Relaxed structures from a DFT study of ZnO (P63mc) with Mn on 2.78% of the Zn sites (1.2×10²¹ cm⁻³); periodic array of neutral dopants, at the undoped r2SCAN lattice

They can include metastable forms, forms that only their symmetry keeps from distorting, and reference structures, such as a clean host or a free molecule. Many lattices were held, and may come from another functional.

A doped cell (1 Mn, 36 O and 35 Zn atoms, net moment 5 μB), relaxed in r2SCAN on the undoped crystal's lattice:
72
Lattice="9.7064 0 0 4.8532 8.406 0 0 0 10.4233" pbc="T T T"
Zn 6.467 1.876 0.001
Zn 9.712 1.876 0.003
Zn 4.86 4.661 0.005
Zn 11.319 4.662 0.001
Zn 6.482 7.47 0.001
Zn 9.696 7.47 0.004
Mn 12.943 7.471 0.002
O 3.236 1.868 1.976
O 6.474 1.867 1.981
O 9.705 1.866 1.983
O 4.854 4.672 1.983
O 8.089 4.67 1.975
O 11.325 4.672 1.981
O 6.471 7.47 1.981
O 9.71 7.471 1.983
O 12.943 7.472 2.044
Zn 1.62 0.933 2.603
Zn 4.853 0.935 2.604
Zn 8.089 0.943 2.63
Zn 3.235 3.735 2.604
Zn 6.474 3.736 2.604
Zn 9.706 3.737 2.603
Zn 4.863 6.534 2.631
Zn 8.089 6.536 2.604
Zn 11.318 6.533 2.631
O 1.621 0.934 4.581
O 4.852 0.936 4.581
O 8.089 0.937 4.605
O 3.236 3.733 4.582
O 6.474 3.736 4.581
O 9.706 3.736 4.58
O 4.857 6.536 4.605
O 8.089 6.536 4.581
O 11.322 6.535 4.606
Zn 3.236 1.868 5.214
Zn 6.466 1.871 5.213
Zn 9.713 1.87 5.21
Zn 4.854 4.662 5.21
Zn 8.09 4.669 5.211
Zn 11.325 4.663 5.213
Zn 6.478 7.475 5.213
Zn 9.701 7.476 5.21
Zn 12.943 7.471 5.221
O 3.236 1.867 7.192
O 6.465 1.87 7.188
O 9.714 1.87 7.186
O 4.853 4.662 7.186
O 8.089 4.669 7.189
O 11.326 4.662 7.188
O 6.477 7.476 7.187
O 9.701 7.477 7.186
O 12.942 7.471 7.204
Zn 1.618 0.934 7.819
Zn 4.853 0.934 7.821
Zn 8.09 0.945 7.802
Zn 3.237 3.735 7.82
Zn 6.472 3.736 7.818
Zn 9.706 3.735 7.818
Zn 4.863 6.53 7.803
Zn 8.089 6.536 7.817
Zn 11.313 6.532 7.802
O 1.618 0.933 9.799
O 4.854 0.932 9.8
O 8.09 0.989 9.775
O 3.236 3.737 9.8
O 6.473 3.737 9.795
O 9.706 3.736 9.794
O 4.901 6.509 9.775
O 8.089 6.536 9.794
O 11.276 6.511 9.774
Zn 3.235 1.868 10.421
Zn 8.09 4.669 10.417
